When TiZr2CrN4 [R3m, No. 160] is calculated with r²SCAN (remark: doubtful: it includes the strain energy of another functional's geometry), the formation energy is -1.61 eV/atom.
When Co3Cu3Sn2 [Pmmm] is calculated with TM, the near-Fermi-level density of states (DOS, window half-width ≈ 0.2 eV) is 0.768 states/eV per atom, the spin polarisation near the Fermi level is -36.23 % and the largest single-site spin moment (m_max) is 1.338 μB.
When La2BiAs [P4/mmm, No. 123] is calculated with SCAN+rVV10, the near-Fermi-level density of states (DOS, window half-width ≈ 0.2 eV) is 0.081 states/eV per atom.
When C4H12F4O2Se2Sn2 [P-1, No. 2] (uniaxially strained by +2.4% along [100]) is calculated with r2SCAN+D3(BJ)-ATM, the volume is 12.0 Å3/atom.
We ran GGA-PBEsol on LiVSe2 [R3m, No. 160] (ε_biax = -0.75% in the (0001) plane) and found that its orientationally averaged effective hole mass (harmonic average) is 1.323 m_e, its energy difference ΔE with respect to the unstrained lattice is 1.032 meV/atom and its average in-plane stress (tensile positive) is -1.360 GPa.
We ran HSE on SmPtGe [Cmcm, No. 63] and found that its calculated bandgap is 0.00 eV.
We ran HSE on NbMo2C2 [R-3m, No. 166] and found that its volume is 11.8 Å3/atom.
When Ag5PdAl [P1] (at 8 GPa) is calculated with GGA-PBEsol, the volume is 15.2 Å3/atom.
We ran HSE on BiP [R3m, No. 160] (under 0.5 GPa pressure) (remark: doubtful) and found that its calculated minimum direct energy gap is 0.411 eV.
When Ni3Se2 (R32) is measured, the volume is 15.21 Å³/atom (diffraction). We ran r²SCAN on Ni3Se2 [Cmcm] and found that its volume is 13.8 Å3/atom.
We ran PET-OMat-S (machine-learned potential) on InGa3AsBi3 [Amm2, No. 38] (remark: without LO-TO splitting) and found that its ω_max(Γ) is 202 1/cm.
When CSe2 [Pnma, No. 62] (under 8 GPa pressure) is calculated with rVV10, the calculated bandgap is 0.69 eV.
We ran MS-B86bl on BaOsGeO6 [P312, No. 149] (under +2.4% shear between [1-100] and [11-20]) and found that its energy difference ΔE with respect to the unstrained lattice is 1.458 meV/atom and its tangential stress is 1.307 GPa.
When Sc3NiGa2Al3 [P-62m, No. 189] is calculated with r²SCAN, the formation energy is -0.75 eV/atom.
When Na4TeO5 [I4, No. 79] (ε_biax = +0.5% in the (110) plane) is calculated with HSE, the c is 4.878 Å, the D_calc is 3.812 g/cm3, the mean distance to the closest neighbouring atom is 2.056 Å, the distance from sodium to the closest atom in its first coordination shell is 2.301 Å, the maximum distance from Na to its first-shell neighbors is 2.791 Å and the perpendicular strain ε⊥ along the (110) normal is -0.176 %.
We ran PBEsol+DMFT on RbCrS2O8 [P-3] and found that its maximum PM-phase persistent d-shell moment is 2.945 μB and its maximum equal-time d-shell moment is 3.076 μB.
When LiScNiSi [F-43m, No. 216] is calculated with TASK, the calculated minimum direct energy gap is 1.248 eV.
When stannite Cu2ZnGeSe4 is calculated with GGA-PBEsol, the formation energy is -0.34 eV/atom.
When Ta5Se4 [I4/m, No. 87] is calculated with TM, the calculated bandgap is 0.00 eV.
Experimentally, SiF4 (I-43m) has a volume of 15.83 Å³/atom (diffraction). When SiF4 [Fdd2, No. 43] is calculated with r2SCAN+D3(BJ), the volume is 14.5 Å3/atom.
We ran GGA-PBEsol on TiZr2C2 [Immm, No. 71] (using the HfZr2C2 cell parameters) and found that its near-Fermi-level density of states (DOS, window half-width ≈ 0.2 eV) is 0.543 states/eV per atom, its shear modulus (VRH average) is 95.56 GPa, its isotropic Young's modulus in the Voigt–Reuss–Hill (VRH) scheme is 230.0 GPa, its Poisson's ratio from the Hill-averaged bulk and shear moduli is 0.204, its longitudinal wave velocity of the polycrystalline aggregate is 6.761 km s⁻¹ and its isotropic aggregate VS is 4.125 km s⁻¹.
We ran HSE on Lu2Si2O7 [C2/m, No. 12] (under 3 GPa pressure) and found that its effective mass of electrons is 0.47 m_e.
When Ba3Bi2As4 [C2/c, No. 15] is calculated with GGA-PBEsol, the mean first-shell distance at the As site is 2.804 Å.
When PbGe3S4 [Pmmm] is calculated with SevenNet-0 (machine-learned potential), the minimum optical phonon frequency ω_min at the Γ point (imaginary modes negative) is -194.2 1/cm.